SnSi7 (space group Amm2, No. 38) (-1% biaxial strain in the (001) plane) was studied in GFN1-xTB (tight binding), where its mean atomic volume equals 22.7 A^3/atom.

GaScN2 (space group R-3m, No. 166) was studied in PBE, where its mean atomic volume equals 10.7 A^3/atom.

Within LDA, gray arsenic (space group R-3m, No. 166) is found to have a mean atomic volume of 20.5 A^3/atom. In experiments on it, the volume is 21.30 Å³/atom (4 K, diffraction).

Within MACE-MPA-0+D3(BJ) (machine-learned potential), HgCs2F4 (space group I4/mmm, No. 139) is found to have a mean atomic volume of 22.9 A^3/atom.